Computed values

Ti2Fe2Rh2GaAl (P-4m2) was studied in PET-OMat-S+D3(BJ) (machine-learned potential), where its E_form equals -0.75 eV per atom.

Within DD-RSH-CAM, CO2-III (Cmce) (+0.75% biaxial strain in the (010) plane) is found to have a theoretical smallest direct gap of 12.93 eV.

Within OFR2, tetragonal AgZnAsO4 (I-4) is found to have a me* of 0.32 m_e.

Within r2SCAN, trigonal RuIr (P-3m1) (-2% biaxial strain in the (0001) plane) is found to have an out-of-plane strain ε⊥ for the (0001) orientation of 1.365 %.

NbPtAg3Pd (Pm) (Pm order) was studied in HSEsol, where its theoretical bandgap energy equals 0.00 eV.

Sr3Ga3Ge2TaO14 (P321) was studied in HSE06, where its E_form equals -2.46 eV per atom.

Na4Y2ScInS8 (C2/m) (on the lattice of Na4Y2ScInSe8) was studied in r2SCAN, where its hole effective mass (harmonic mean over directions) equals 0.634 m_e.

orthorhombic Ca2MnO3 (Immm) (+2.4% uniaxial strain along [010]) was studied in WC, where its maximum atom-resolved spin moment equals 4.509 Bohr magnetons.

Sr2Pd4As3Pb (P-4m2) (-0.75% biaxial strain in the (110) plane) was studied in r2SCAN (remark: doubtful), where its total energy per atom referenced to zero strain equals 0.832 meV atom⁻¹.

monoclinic Ag2Cu2AlInGa2Se4Te4 (C2) (+2% biaxial strain in the (100) plane) was studied in r2SCAN, where its maximum distance from Ag to its first-shell neighbors equals 2.782 Å and its out-of-plane strain ε⊥ for the (100) orientation equals -1.504 %.

triclinic C4H5N3O5 (P-1) (+1.5% biaxial strain in the (001) plane, other dimensions held) was studied in HSE06+D3, where its theoretical bandgap energy equals 3.79 eV.

Within LDA, tetragonal ZrMnPd6 (P4/mmm) is found to have an E_form of -0.50 eV per atom.

monoclinic Ni2Ti3Cu3Al2 (Pm) was studied in EAM (force field), where its lowest zone-center optical phonon frequency (negative if imaginary) equals 89.54 cm-1.

Within SevenNet-l3i5 (machine-learned potential), trigonal Ac2SeTeF2 (P-3m1) is found to have a bulk modulus B0 of 54 GPa.

Within MACE-MPA-0 (machine-learned potential), melilite-type Ca2ZnGe2O7 is found to have an E_form of -2.32 eV per atom.

orthorhombic BiTaO4 (Cmc21) was studied in r2SCAN, where its bulk modulus B0 equals 87 GPa.

tetragonal Cu2ZnGaTe4 (I-4) (+1% uniaxial strain along [100]) was studied in r2SCAN, where its mean density of states in a window of roughly ±0.2 eV centred on EF equals 0.449 states/eV per atom, its total energy per atom referenced to zero strain equals 0.546 meV atom⁻¹ and its applied uniaxial stress (σ > 0 for tension) equals 0.610 GPa.

Within HSE06, triclinic Zr3GeP (P-1) (remark: doubtful: it includes the strain energy of another functional's geometry) is found to have an E_form of -0.98 eV per atom.

Within HSE06+D3, orthorhombic VNO2Cl6 (Cmmm) is found to have a mean atomic volume of 22.6 Å³/atom.

XeC2O4F2 (C2/m) was studied in r2SCAN+D3(BJ), where its mean atomic volume equals 17.2 Å³/atom.

Within HSE06, geikielite (MgTiO3) (R-3) (-3% uniaxial strain along [0001]) is found to have a mean atomic volume of 10.0 Å³/atom. Experimentally, unstrained MgTiO3 (R-3) has a volume of 10.25 Å³/atom (diffraction).

Within MACE-MPA-0+D3(BJ) (machine-learned potential), AlInSi2O6 (P312) (remark: doubtful: the cell is unstable against strain in DFT) is found to have a bulk modulus B0 of 49 GPa.

monoclinic MnGeSe4 (C2/m) (spins alternating (001) planes) was studied in HSE06, where its net magnetization equals 0.00 μB/atom.

monoclinic MoZr5N5 (C2/m) was studied in r2SCAN, where its mean atomic volume equals 12.8 Å³/atom.